DFT results

Q: What does MACE-MPA-0 (machine-learned potential) give for MnP-type nickel monosilicide?
A: The mean atomic volume is 12.1 A^3/atom.
When it is measured, the volume is 12.10 Å³/atom (diffraction).

Q: What does DFT-LDA give for a Fe_Co center (site 2 of 2) in Co3Ni2Si10 in C2/m (substituted fraction x = 1/6)?
A: The D(E) averaged from about 0.4 eV below to about 0.4 eV above EF is 0.268 states/eV per atom.

Q: What does r2SCAN meta-GGA give for a neutral Li-on-Si antisite in LiAlSi in P4/nmm (24-atom cell)?
A: The D(E) averaged from about 0.4 eV below to about 0.4 eV above EF is 0.191 states/eV per atom.

Q: What does SevenNet-l3i5 (machine-learned potential) give for FePt4Co2Ni in P-4m2 (remark: doubtful: it relaxed to a cell whose proportions differ from the given one's by over 8%)?
A: The mean atomic volume is 13.3 A^3/atom.

Q: What does GGA-PBE give for BaSrCa8 in P4/m (remark: doubtful: the average over energy may be far from the value at the Fermi level itself, and can even change the other way)?
A: The D(E) averaged from about 0.4 eV below to about 0.4 eV above EF is 1.273 states/eV per atom.

Task: estimate the GGA-PBEsol result for the (110) surface plane of Pd (palladium) in Fm-3m (9.6 Å thin film).
Answer: specific surface energy 1.99 J/m^2
When Pd (fcc, Fm-3m) is measured, the mean surface energy is 2.1 J/m².

Q: What does rigid-ion Morse (force field) give for ZnSiO3 (zinc metasilicate) in R32?
A: The second-order elastic constant C44 is 44.06 GPa, the Hill-averaged Poisson ratio is 0.349, the longitudinal wave velocity of the polycrystalline aggregate is 7.781 km s⁻¹, the polycrystalline shear wave velocity is 3.744 km s⁻¹ and the Debye temperature derived from elastic moduli is 603.5 K.

Q: What does HSE06@PBE give for the (010) surface of GaAlN2 in Cm (4.7 Å film)?
A: The ionization potential is 6.34 eV.

Task: estimate the GGA-PBE result for the (11-20) surface plane of Co2PtNi2 in R3m (3.9 Å thin film).
Answer: vacuum work function 4.26 eV

Q: What does GGA-PBE give for a V_Ti^{×} center (5-fold site) in BaCaTi2O6 in P4mm (supercell size: 30 atoms) (remark: doubtful: the moment doesn't fit the electron count, so bands are partly filled on this k-mesh)?
A: The theoretical widest gap in the density of states around EF is 1.282 eV and the theoretical HOMO-LUMO energy gap ΔEHL is 0.000 eV.

Task: estimate the GGA-PBE result for a V_Si^{×} center (next to 3 Co, 1 Ni and 6 Si) in Co2NiSi6 in P-3m1 (supercell size: 36 atoms).
Answer: D(E) averaged from about 0.4 eV below to about 0.4 eV above EF 0.306 states/eV per atom

Task: estimate the GGA-PBE result for the (110) surface plane of WMoSi4 in Cmme (7.9 Å thin film).
Answer: vacuum work function 4.80 eV

Task: estimate the PET-OMAD-S (machine-learned potential) result for a Ga_i^{×} center in lacunar spinel GaNb4Se8 (vs. pure elements, 26 atoms/cell).
Answer: defect formation enthalpy ΔHf 1.22 eV

Q: What does DFT-LDA give for the (11-20) surface plane of CaCuP in P63/mmc (8.0 Å thin film)?
A: The EA is 3.20 eV.

Task: estimate the GGA-PBEsol result for the (100) surface plane of TiTaSi2 in Immm (7.1 Å thin film).
Answer: mean distance to the closest neighbouring atom 2.552 Å, film thickness (nucleus to nucleus) 5.370 Å and minimum distance between any two atoms 2.518 Å

Task: estimate the r2SCAN meta-GGA result for AlTaO4 (aluminum orthotantalate) in I41md.
Answer: lattice parameter along the a axis 6.470 Å, lattice constant c 5.920 Å, theoretical density 7.287 g cm⁻³, mean distance to the closest neighbouring atom 1.906 Å and minimum distance between any two atoms 1.884 Å
In the lab, AlTaO4 (alumotantite, Pbcn) shows a density of 7.47 g/cm³.